DFT results

1. polar orthorhombic (Pca21) Hf0.5Zr0.5O2 with Sc on 12.5% of the cation sites and compensating vacancies on 3.12% of the O sites, 0 GPa, Hf14Zr14Sc4O62 quasirandom supercell, single configuration: hybrid DFT (HSE06) (remark: not checked against measurements) a 5.227 angstrom, cell parameter b 5.048 angstrom, c 5.089 angstrom
2. polar orthorhombic (Pca21) HfO2 with Ba on 3.12% of the cation sites and compensating vacancies on 1.56% of the O sites, (111) film at +3% biaxial strain, one quasi-random Hf31BaO63 cell: DFT (PBEsol) (remark: not checked against measurements) a 5.322 angstrom, cell parameter b 5.086 angstrom, c 5.115 angstrom
3. Al0.75Sc0.25N with 16.7% cation-site La doping in the layered-hexagonal (h-BN-type) phase, layers held planar, ε_xx = ε_yy = -1% referred to the wurtzite phase's (0001) plane, one SQS realization, Al28Sc12La8N48: DFT (PBEsol) (remark: not checked against measurements) a 3.334 angstrom, c 4.960 angstrom
4. rutile TiO2 with 1 Ti replaced by Y and 1 by Ta in a supercell of 8 formula units, lowest-energy config. found, stress = 0, SG Cm, ideal rutile axes, a ≤ b: r²SCAN+rVV10 (remark: not checked against measurements) lattice constant a 4.690 angstrom, unit-cell edge length b 4.690 angstrom, lattice constant c 3.037 angstrom, V_cell/Z 33.38 Å³, largest absolute difference between a cell angle and 90° 1.8 deg
5. w-ZnO, at its own relaxed lattice constants: hybrid DFT (HSE06) a 3.249 angstrom, c 5.221 angstrom
6. NaTl-type LiCd in Fd-3m: RPBE lattice constant a 6.848 angstrom [measured: a = 6.69 Å (NaTl type)]
7. wz-GaN:Ca,Ti with 16.7% Ca and 16.7% Ti as percentages of all cation sites, (0001) film, equibiaxial strain +2%, one SQS realization, cell contents Ga32Ca8Ti8N48: DFT (PBEsol) (remark: not checked against measurements) a 3.366 angstrom, c 5.149 angstrom
8. zinc blende Al0.67Sc0.33N with Hf on 18.8% of the cation sites and compensating vacancies on 6.25% of the cation sites, stress-free, one quasi-random Al20Sc16Hf9N48 cell: DFT (r2SCAN) (remark: not checked against measurements) a 4.670 angstrom
9. Zr5ZnSn3 in P63/mcm: DFT (r2SCAN) lattice constant a 8.678 angstrom, lattice constant c 5.888 angstrom
10. Zn-Si co-doped h-BN-like AlN (8.33% Zn, 8.33% Si of cation sites), constrained to be planar, ε_xx = ε_yy = +2% referred to the wurtzite phase's (0001) plane, one SQS realization, Al40Zn4Si4N48: DFT (LDA) (remark: not checked against measurements) a 3.146 angstrom, c 4.310 angstrom
11. rutile TiO2, (110) film strained 50% of the way to the lattice of SnO2, space group Ima2, the ideal rutile cell's axes a ≤ b: DFT (LDA) (remark: not checked against measurements; its symmetry isn't settled) lattice constant a 4.557 angstrom, unit-cell edge length b 4.557 angstrom, lattice constant c 3.055 angstrom, V_cell/Z 31.70 Å³, largest absolute difference between a cell angle and 90° 2.1 deg
12. orthorhombic Ni3Sb, in the setting with a < b: DFT (r2SCAN) lattice constant a 4.2447 angstrom, cell parameter along the b axis 5.2729 angstrom, lattice constant c 4.479 angstrom [measured: a = 4.301, b = 5.35, c = 4.526 Å (diffraction, on the paper's own axes)]
13. wz-AlN:Mg,Ta with 25% Mg and 12.5% Ta as percentages of all cation sites, (0001) film, equibiaxial strain +3%, one SQS realization, cell contents Al30Mg12Ta6N48: DFT (r2SCAN) (remark: not checked against measurements) a 3.318 angstrom, c 4.891 angstrom
14. rutile polymorph of TiO2, (001) film biaxially strained by +0.5%, I212121 structure, indexed on the parent rutile cell with a ≤ b: r²SCAN+rVV10 (remark: not checked against measurements; its symmetry isn't settled) lattice constant a 4.607 angstrom, unit-cell edge length b 4.607 angstrom, lattice constant c 2.942 angstrom, V_cell/Z 31.21 Å³
15. wurtzite GaN containing 25 at.% lanthanum relative to total cations, 0 GPa, Ga36La12N48 quasirandom supercell, single configuration: DFT (PBEsol) (remark: not checked against measurements) a 3.377 angstrom, c 5.401 angstrom
16. polar orthorhombic (Pca21) HfO2 with Gd on 6.25% of the cation sites and compensating vacancies on 1.56% of the O sites, (001) film at -3% biaxial strain, one quasi-random Hf30Gd2O63 cell: r²SCAN+rVV10 (remark: not checked against measurements) a 5.093 angstrom, cell parameter b 4.885 angstrom, c 5.183 angstrom
17. wurtzite-phase Al0.67Sc0.33N in which 4.17% of the anions are replaced by carbon and 4.17% by oxygen, 0 GPa, Al32Sc16C2N44O2 quasirandom supercell, single configuration: r²SCAN+rVV10 (remark: not checked against measurements) a 3.275 angstrom, c 4.958 angstrom
18. wurtzite AlN with Mg on 8.33% of the cation sites and Ti on 8.33% of the cation sites, stress-free, one quasi-random Al40Mg4Ti4N48 cell: r²SCAN+rVV10 (remark: not checked against measurements) a 3.147 angstrom, c 4.979 angstrom
19. layered hexagonal (held flat) GaN with La on 16.7% of the cation sites, clamped to the wurtzite phase's (0001) plane at -3% biaxial strain, one quasi-random Ga40La8N48 cell: r²SCAN+rVV10 (remark: not checked against measurements) a 3.214 angstrom, c 6.233 angstrom
20. rock salt ZnO with uncompensated vacancies on 2.08% of the O sites, stress-free, Zn48O47 cell: DFT (PBEsol) (remark: not checked against measurements) a 4.263 angstrom
21. wurtzite GaN with B on 4.17% of the cation sites, (0001) film at +3% biaxial strain, one quasi-random Ga46B2N48 cell: r²SCAN+rVV10 (remark: not checked against measurements) a 3.245 angstrom, c 5.060 angstrom
22. C-substituted perovskite SrTiO3 (1 C on Ti sites per 8 formula units), stress-free, space group P1, pseudocubic axes a ≤ b ≤ c: r²SCAN+rVV10 (remark: not checked against measurements) lattice constant a 3.903 angstrom, unit-cell edge length b 3.909 angstrom, lattice constant c 3.911 angstrom, V_cell/Z 59.64 Å³, avg. ∠M–X–M (X = anion linking MX₆ octahedra) 168.3 deg, largest absolute difference between a cell angle and 90° 0.8 deg
23. polar orthorhombic (Pca21) Hf0.5Zr0.5O2 with La on 12.5% of the cation sites and compensating vacancies on 3.12% of the O sites, (111) film, equibiaxial strain +2%, one SQS realization, cell contents Hf14Zr14La4O62: r²SCAN+rVV10 (remark: not checked against measurements; the polar phase is strongly distorted) a 5.314 angstrom, cell parameter b 5.162 angstrom, c 5.199 angstrom
24. B2 RhGa in Pm-3m: DFT (PBEsol) lattice constant a 2.995 angstrom [measured: a = 3.006 Å (B2)]
25. planar layered-hexagonal AlN, constrained flat, on a wurtzite-phase (0001) template at -3% epitaxial strain: DFT (PBEsol) (remark: not checked against measurements) a 3.020 angstrom, c 4.567 angstrom
26. polar orthorhombic (Pca21) ZrO2 with Ge on 12.5% of the cation sites, with the dopants filling adjacent cation planes in turn, normal to the polar phase's a axis, stress-free, Zr28Ge4O64 cell: DFT (LDA) (remark: not checked against measurements) a 5.185 angstrom, cell parameter b 4.992 angstrom, c 5.028 angstrom
27. polar orthorhombic (Pca21) ZrO2 with Sr on 3.12% of the cation sites and compensating vacancies on 1.56% of the O sites, stress-free, one quasi-random Zr31SrO63 cell: DFT (PBEsol) (remark: not checked against measurements) a 5.267 angstrom, cell parameter b 5.056 angstrom, c 5.094 angstrom
28. planar layered-hexagonal GaN, constrained flat, on a wurtzite-phase (0001) template at +2% epitaxial strain: DFT (LDA) (remark: not checked against measurements) a 3.216 angstrom, c 4.828 angstrom
29. cubic rocksalt (B1) AlN with beryllium and hafnium substituting 4.17% and 4.17% of the cations, respectively, 0 GPa, Al44Be2Hf2N48 quasirandom supercell, single configuration: DFT (PBEsol) (remark: not checked against measurements) a 4.073 angstrom
30. polar orthorhombic (Pca21) ZrO2 with Gd on 6.25% of the cation sites and compensating vacancies on 1.56% of the O sites, (001) film, equibiaxial strain -1%, one SQS realization, cell contents Zr30Gd2O63: DFT (r2SCAN) (remark: not checked against measurements) a 5.239 angstrom, cell parameter b 5.048 angstrom, c 5.172 angstrom
31. L12 TaRh3 in Pm-3m: DFT (r2SCAN) lattice constant a 3.8649 angstrom [measured: a = 3.86 Å (diffraction)]
32. zinc blende Al0.67Sc0.33N with Lu on 12.5% of the cation sites, stress-free, one quasi-random Al26Sc16Lu6N48 cell: DFT (r2SCAN) (remark: not checked against measurements) a 4.628 angstrom